Computed values

Crystal & Symmetry & Case & Theory & Remark & Highest phonon wavenumber at q = 0 (without LO–TO splitting) [1/cm] & expt. \\
\hline
MgSnP$_{2}$O$_{8}$ & C2/m, monoclinic & -1% biaxial strain parallel to (100) & DFT (PBEsol) & without LO-TO splitting & 1224 & - \\
Mg5Se3Te2 & Imm2 & - & HSE06 hybrid DFT & without LO-TO splitting & 303 & - \\
Mg$_{4}$NiGa & I422, tetragonal & - & DFT (PBEsol) & without LO-TO splitting & 288 & - \\
In$_{4}$Sb$_{2}$S$_{3}$ & P$\bar{3}$m1, trigonal & - & HSE06+D3(BJ) & without LO-TO splitting & 284 & - \\
Fr$_{2}$LuAgBr$_{6}$ & Fm$\bar{3}$m, cubic & -0.75% [110] uniaxial strain & r²SCAN+D3(BJ)-ATM & without LO-TO splitting & 189 & - \\
InAu$_{2}$Bi & Pm, monoclinic & - & r2SCAN meta-GGA & doubtful: it relaxed to a cell whose proportions differ from the given one's by over 8%; without LO-TO splitting & 120 & - \\
chalcopyrite ZnSiN$_{2}$ & - & - & PET-OMAD-S (machine-learned potential) & without LO-TO splitting & 870 & - \\
Co$_{2}$MoSi$_{3}$ & P$\bar{4}$m2, tetragonal & - & PET-OMat-S (machine-learned potential) & without LO-TO splitting & 377 & - \\
Nb$_{2}$W & I4/mmm, tetragonal & - & PET-OMAD-S (machine-learned potential) & without LO-TO splitting & 215 & - \\
LaIr & R$\bar{3}$m, rhombohedral & - & PET-OMat-S (machine-learned potential) & without LO-TO splitting & 206 & - \\
gamma-CuBr & F$\bar{4}$3m, cubic & - & PBEsol+SOC & without LO-TO splitting & 144 & highest zone-centre phonon = 138 cm⁻¹ (single crystal, 80 K, Raman) \\
Cu$_{2}$Co$_{2}$PtNi & P4/mmm, tetragonal & +1% biaxial strain parallel to (001), zero out-of-plane strain & DFT (PBEsol) & without LO-TO splitting & 269 & - \\
Cr$_{7}$Ge & Pm$\bar{3}$, cubic & +0.5% biaxial strain parallel to (001) & PET-OMat-S (machine-learned potential) & without LO-TO splitting & 311 & - \\
Cd$_{2}$SnSSe$_{2}$ & P3m1, trigonal & constrained to the Cd$_{2}$ZnSSe$_{2}$ lattice & r2SCAN meta-GGA & without LO-TO splitting & 305 & - \\
NaLi$_{2}$BN$_{2}$ & I4/mmm, tetragonal & - & DFT (PBEsol) & doubtful; without LO-TO splitting & 1714 & - \\
L12 CrPt$_{3}$ & - & - & SevenNet-l3i5 (machine-learned potential) & without LO-TO splitting & 196 & - \\